{"formula": "Na4P2S6", "sg": "C2/m", "case": "temperature: 300", "xc": "PBEsol", "lattice thermal conductivity along the most conductive direction at room temperature from the Boltzmann transport equation with PBEsol [W/m-K]": 1.20, "smallest principal value of the PBEsol BTE lattice thermal conductivity tensor at room temperature [W/m-K]": 0.83, "max/min anisotropy ratio of κ_lat at room temperature from Boltzmann transport calculations using the PBEsol functional": 1.45, "average κ_L at room temperature without isotope scattering (PBEsol, phonon BTE) [W/m-K]": 1.08, "average phonon linewidth-to-frequency ratio at room temperature from the Boltzmann transport equation with PBEsol [%]": 5.0, "phonon mean free path at 50% cumulative lattice thermal conductivity at room temperature (BTE, PBEsol) [nm]": 7.8}
{"formula": "orthorhombic PdS2", "sg": "Pbca, #61", "xc": "r2SCAN+rVV10", "net spin moment [μB/atom]": 0.00}
{"formula": "In4Zr3Sc5N4", "sg": "P3m1, #156", "xc": "r2SCAN, from the Fermi surface", "average plasma frequency ω_p [eV]": 3.72}
{"formula": "TaUFrO6", "sg": "P2/c, #13", "case": "without spin polarization", "xc": "r²SCAN", "bulk modulus B_0 [GPa]": 97}
{"formula": "Chevrel-phase Mo6YS8", "xc": "r²SCAN", "width of the hyperbolic energy window [eV]": 0.00, "C* (CIE L*C*h)": 5, "lightness index L*": 73, "colour coordinate a*": -1, "b*": 5, "smallest principal value of ħω_p [eV]": 1.00}
{"formula": "4H-PbI2", "xc": "HSE06", "computed E_g (direct) [eV]": 2.94, "experiment": "PbI2 (P63mc): band gap 2.44 eV (nanostructure, 27 nm, band-edge photoluminescence peak wavelength)"}
{"formula": "BeRh2H2", "sg": "I4/mmm, #139", "xc": "PBEsol", "crystal density [g/cm^3]": 9.17, "density of states at the Fermi level [per eV per atom]": 0.33}
{"formula": "ZnBe4Se5", "sg": "R3m", "xc": "r²SCAN", "cell volume per atom [Å3/atom]": 18.3}
{"formula": "CoHoSi2", "sg": "Cmcm, #63", "xc": "r²SCAN", "remark": "4f moments left out", "net spin moment [μB/atom]": 0.00}
{"formula": "GaBaSi", "sg": "P6_3/mmc, #194", "xc": "PBEsol", "electron-phonon-coupling-weighted log-average phonon energy [meV]": 7.0, "clean-limit London penetration depth [nm]": 81, "ξ_clean [nm]": 52, "superconducting gap variation over the Fermi surface [%]": 23, "λ × mean-squared phonon energy [meV²]": 134}
{"formula": "GaCu2Sr2", "sg": "R-3m, #166", "xc": "r²SCAN", "formation energy [eV/atom]": -0.23}
{"formula": "NaCl-type ThC", "xc": "PBEsol, quasi-harmonic to first order", "α_L (directional mean, 300 K, PBEsol) [ppm/K]": 7.2, "linear thermal expansivity α averaged from 300 K to 1000 K using the PBEsol functional [ppm/K]": 7.5, "GGA-PBEsol mean Grüneisen coefficient at room temperature": 1.47, "PBEsol thermal pressure coefficient at room temperature [MPa/K]": 3.02, "experiment": "linear thermal expansion coefficient 6.48 10⁻⁶/K (rock salt)"}
{"formula": "Cs2PbGeBr6", "sg": "P4mm", "xc": "r2SCAN+rVV10", "formation energy [eV/atom]": -1.34}
{"formula": "MAB phase AlMo2B2", "xc": "r²SCAN", "formation energy [eV/atom]": -0.48}
{"formula": "K3Bi2P3O12", "sg": "C2/c, #15", "xc": "r²SCAN", "cell volume per atom [Å3/atom]": 14.2, "experiment": "volume 14.39 Å³/atom (293 K, diffraction)"}
{"formula": "La2Th3Al3C", "sg": "P63/mcm", "xc": "r2SCAN+rVV10", "formation energy [eV/atom]": -0.31}
{"formula": "Os3ReNd2B4", "sg": "C2, #5", "xc": "r²SCAN", "formation energy [eV/atom]": -0.43}
{"formula": "CaB2", "sg": "P6/mmm", "xc": "r²SCAN", "width of the transparency window above the lowest plasmon [eV]": 0.00, "width of the hyperbolic energy window [eV]": 0.61, "C* (CIE L*C*h)": 19, "lightness index L*": 64, "colour coordinate a*": 7, "b*": -18}
{"formula": "Cs2CrCl6", "sg": "I4/mmm", "xc": "r²SCAN", "remark": "the magnetic order is undecided", "net spin moment [μB/atom]": 0.00}
{"formula": "SnCs2P2", "sg": "C2/c, #15", "xc": "DD-r2SCANH with spin-orbit coupling", "computed band gap [eV]": 2.60}
{"formula": "CuMg2IBr4", "sg": "P21/m", "xc": "r2SCAN+rVV10, averaged at 300 K", "avg. m_h* [mₑ]": 1.04}
{"formula": "CaN2", "sg": "I4/mmm, #139", "xc": "r2SCAN+rVV10", "crystal density [g/cm^3]": 3.02}
{"formula": "ReSr2LiN4", "sg": "P2_1/m, #11", "xc": "r2SCAN+rVV10", "formation energy [eV/atom]": -1.07}
{"formula": "GeO2", "sg": "I-4m2, #119", "xc": "HSE06", "computed band gap [eV]": 5.75, "experiment": "GeO2 (rutile, P42/mnm): band gap 4.68 eV"}